We ran PET-OMAD-S (machine-learned potential) on SrCaPb2Te4 (space group P2/m) and found that its V/N is 34.0 Å³/atom.
We ran r²SCAN on a sheet of TiSSe (remark: doubtful) and found that its work function φ is 5.54 eV.
When Sr2SbAsO6 (space group C2/m) is calculated with HSE12s, the calculated energy band gap is 1.90 eV.
When Mn3Fe2Co (space group Cmm2) is calculated with PBEsol, the E_f is 0.10 eV per atom.
When a thin (100)-oriented layer of CaPtAl (approximately 7 Å thick, with Si on the outermost Al sites) is calculated with PBEsol, the work function φ is 4.11 eV.
When a neutral vacant Gd site in GdBiO3 (space group Cm) (30-atom supercell) is calculated with HSE06, the calculated max. energy gap near EF is 1.402 eV, the calculated electronic gap between occupied and empty levels is 1.111 eV, the net magnetic moment of the simulation cell (spin only) is 36 μ_B and the max. atomic spin moment ms is 6.925 μ_B. As measured, undoped GdBiO3 (fluorite-type cubic, Fm-3m) has a band gap of 2.25 eV (powder, UV-Vis diffuse reflectance).
When CuMnSnSe4 (space group Imma) is calculated with PBEsol, the N(E) within ~0.4 eV of EF is 0.386 states/eV per atom, the spin polarisation in the vicinity of the Fermi level is -4.26 % and the max. atomic spin moment ms is 3.068 μ_B.
We ran r²SCAN on a Sn-on-Ti substitution in r-TiAl2 (1/8 substitution) and found that its lattice constant a is 3.977 angstrom, its c-axis length is 24.51 angstrom, its average of the 12 shortest interatomic distances from the doping site is 2.892 angstrom and its relative variation of the volume per atom is 2.825 %.
When Ba4CaZn (space group P4/mmm) is calculated with PET-OMat-S (machine-learned potential) (remark: without LO-TO splitting), the highest phonon wavenumber at q = 0 (without LO–TO splitting) is 111 cm-1.
We ran rev-vdW-DF2 on RhCoCuAl3 (space group Amm2) (remark: doubtful: it includes the strain energy of another functional's geometry) and found that its E_f is -0.62 eV per atom.
When a neutral vacant As site in IrAsTe (space group Pmn2_1) (24-atom supercell) is calculated with M08-HX (remark: doubtful: a missing or small moment may come from starting with too little spin, or none), the calculated max. energy gap near EF is 0.630 eV, the calculated electronic gap between occupied and empty levels is 0.000 eV, the net magnetic moment of the simulation cell (spin only) is 0.000 μ_B and the max. atomic spin moment ms is 0.000 μ_B.
We ran MEAM (force field) on the (101) facet of Ag2Cu5 (space group I4/mmm) (thickness t = 8.2 Å) and found that its specific surface energy is 1.20 J m-2.
When a two-dimensional (2D) nanosheet of Hf3TiS3Se5 (space group Pm) (2-layer stack) is calculated with rVV10, the ionization energy is 5.72 eV.
We ran r2SCAN+D3(BJ)-ATM+SOC on ZrNb5N6 (space group R32) and found that its N(E) within ~0.4 eV of EF is 0.283 states/eV per atom.
When Co4NiAl5 (space group P4/mmm) is calculated with PBEsol, the stiffness matrix element C33 is 224.2 GPa, the stiffness matrix element C44 is 148.7 GPa, the isotropic Poisson ratio (VRH) is 0.281, the speed of sound (longitudinal, polycrystalline) is 7.121 km s⁻¹, the S-wave velocity of the polycrystalline material is 3.933 km s⁻¹ and the Debye temperature from elastic constants is 580.4 K.
When a neutral vacant Sc site (site 3 of 3) in Y2Sc5InN8 (space group C2/m) (32-atom cell, μi = μi(pure element)) is calculated with optPBE-vdW (remark: doubtful: it includes the strain energy of another functional's geometry), the formation energy is 8.90 eV.